Simulation summary

formula	space group	case	expt.	functional	remark	result
TiTa2NbC4	P2/m, monoclinic	uniaxially strained by -0.8% along [010]	-	GGA-PBE	-	a-axis length 5.453 angstrom; b 3.121 angstrom; c-axis length 5.460 angstrom; density 10.44 g/cc; avg. NN distance rNN 2.212 angstrom; shortest C–X distance (X in the first shell) 2.205 angstrom
Ba2SnTiO6	Fm-3m, cubic	at p = 3 GPa	-	PBEsol+SOC	-	bulk modulus 180 GPa
Pb4SnS4Te	R3m, rhombohedral	uniaxially strained by +3% along [010]	-	GGA-PBEsol	-	c-axis length 51.07 angstrom; density 7.420 g/cc; avg. NN distance rNN 2.940 angstrom; shortest S–X distance (X in the first shell) 2.847 angstrom; longest S–neighbour distance in the first coordination sphere 2.989 angstrom; average strain perpendicular to the loading direction -1.008 %
CaH2	Fm-3m	-	CaH2 (Pnma): volume = 12.23 Å³/atom (293 K, diffraction)	GGA-PBE	-	mean atomic volume 13.3 Å^3/atom
B2 TiNi	Pm-3m, cubic	-	TiNi (P21/m): volume = 13.70 Å³/atom (diffraction)	PW91	-	mean atomic volume 13.6 Å^3/atom
β-tridymite SiO2	P63/mmc, hexagonal	+1.6% (10-10) biaxial strain	SiO2 (amorphous): electron mass = 0.5 m_e (film, tunnelling effective mass, thermally grown thin oxide, Fowler-Nordheim tunnelling)	GLLB-SC	-	electron effective mass 0.61 m_e
NaLiTa2O6	Fm-3m, cubic	-	-	GGA-PBE	-	mean atomic volume 12.5 Å^3/atom
Sb2SeTe2	-	isolated sheet, under an in-plane biaxial strain of +1%	-	HSE06@PBE	-	computed lowest direct band-gap energy E_dir 1.211 eV
Sn2Si3C5	R3m, rhombohedral	-	-	PET-OMAD-S (machine-learned potential)	-	lowest optical phonon frequency at Γ (imaginary shown as negative) 75.47 1/cm
Fe2Co4ZnSi	R-3m, rhombohedral	-	-	WC	doubtful: it includes the strain energy of another functional's geometry	formation energy per atom -0.25 eV atom⁻¹
Ti3C2Si	P63/mmc	-	-	GGA-PBEsol	-	N(E) within ~0.4 eV of EF 0.305 states/eV per atom
W2SSe3	P-3m1, trigonal	P-3m1 ordering, 20% unlike pairs	-	rev-vdW-DF2	-	mean atomic volume 19.9 Å^3/atom